Computed values

## Mn₄Pd₃Ni (I4/mmm, no. 139)
MACE-MPA-0 (machine-learned potential) results
remark: doubtful: it relaxed to a cell whose proportions differ from the given one's by over 8%
volume: 14.6 Å³ per atom

## CaSr₃Pd (I4mm, no. 107)
PET-MAD-S 1.6 (machine-learned potential) results
volume: 43.7 Å³ per atom

## WCr₂PtC (P4/mmm, no. 123)
SevenNet-l3i5 (machine-learned potential) results
volume: 12.6 Å³ per atom

## ordered Ge₀.₃₇₅Sn₀.₆₂₅ (Fmm2, no. 42)
PET-MAD-S 1.6 (machine-learned potential) results
volume: 30.6 Å³ per atom

## BaRu₂Ge₂ (Fddd, no. 70)
PET-OMAD-S (machine-learned potential) results
volume: 21.0 Å³ per atom

## CoAl₃ (P6₃/mmc, no. 194)
PET-OMat-S (machine-learned potential) results
volume: 14.1 Å³ per atom

## Na2SnF6 (P-31m)
PET-OMat-S+D3(BJ) (machine-learned potential) results
volume: 13.9 Å³ per atom

## NbTe₄ (P4/mcc, no. 124), +1.5% [001] uniaxial strain
r2SCAN meta-GGA results
volume: 30.5 Å³ per atom
observed: unstrained NbTe4 (P4/mcc): volume 28.88 Å³/atom (diffraction)

## Ti4AlGaC2 (P-6m2)
r2SCAN meta-GGA results
volume: 13.8 Å³ per atom

## Mg3S2Se (Cm)
r2SCAN meta-GGA results
volume: 23.7 Å³ per atom

## MgSc₄Al₅ (P4/mmm, no. 123), -1.5% equibiaxial strain in (001)
DFT (PBEsol) results
volume: 18.7 Å³ per atom

## Co₅AgCu (I4mm, no. 107)
DFT (PBEsol) results
volume: 11.5 Å³ per atom